Calculated properties

When AlN3ScY (space group Cm, No. 8) is calculated with DFT (LDA), the calculated minimum direct energy gap is 0.831 eV.
When AlGaInN3 (space group Cm, No. 8) (biaxially strained by -1% in the (001) plane) is calculated with DFT-PBEsol, the calculated minimum direct energy gap is 1.294 eV.
When tetragonal perovskite lead(II) titanate (biaxially strained by +1% in the (001) plane) is calculated with SCAN, the calculated minimum direct energy gap is 2.407 eV.
We ran HSEsol on ordered SnS0.25Se0.75 (space group Pm, No. 6) (+2% uniaxial strain parallel to [001]) and found that its calculated minimum direct energy gap is 1.213 eV. Experimentally, unstrained SnS0.25Se0.75 (alloy, Pnma) has a band gap of 0.94 eV (300 K).
We ran DFT-HSE06 on SnPb3O4 (space group I4mm) (+2.4% biaxial strain in the (001) plane, other dimensions held) and found that its calculated minimum direct energy gap is 2.452 eV.
When Cd2Mg3S3Se3Zn (space group Cm, No. 8) is calculated with DFT-PBEsol, the calculated minimum direct energy gap is 1.593 eV.
When ClISr (space group F-43m, No. 216) is calculated with GW (G0W0@PBE), the calculated minimum direct energy gap is 6.322 eV.
When monoclinic germanium monophosphide is calculated with DFT-HSE06, the calculated minimum direct energy gap is 1.033 eV. Experiment gives GeP (C2/m) a band gap of 0.9 eV.
We ran HSE06@PBE on PbHf2SiO8 (space group P2) and found that its calculated minimum direct energy gap is 3.588 eV.
We ran HSE06@PBE on HfO5W (space group Pmn21, No. 31) and found that its calculated minimum direct energy gap is 2.587 eV.
We ran GFN1-xTB (tight binding) on ordered Ge0.625Si0.375 (space group P3m1, No. 156) ((0001) in-plane biaxial strain of +1.5%, no out-of-plane cell relaxation) and found that its calculated minimum direct energy gap is 0.599 eV.
When TlSe-type thallium indium telluride (shear strain of +1.5% between the [100] and [001] directions) is calculated with HSE06@PBE, the calculated minimum direct energy gap is 1.142 eV.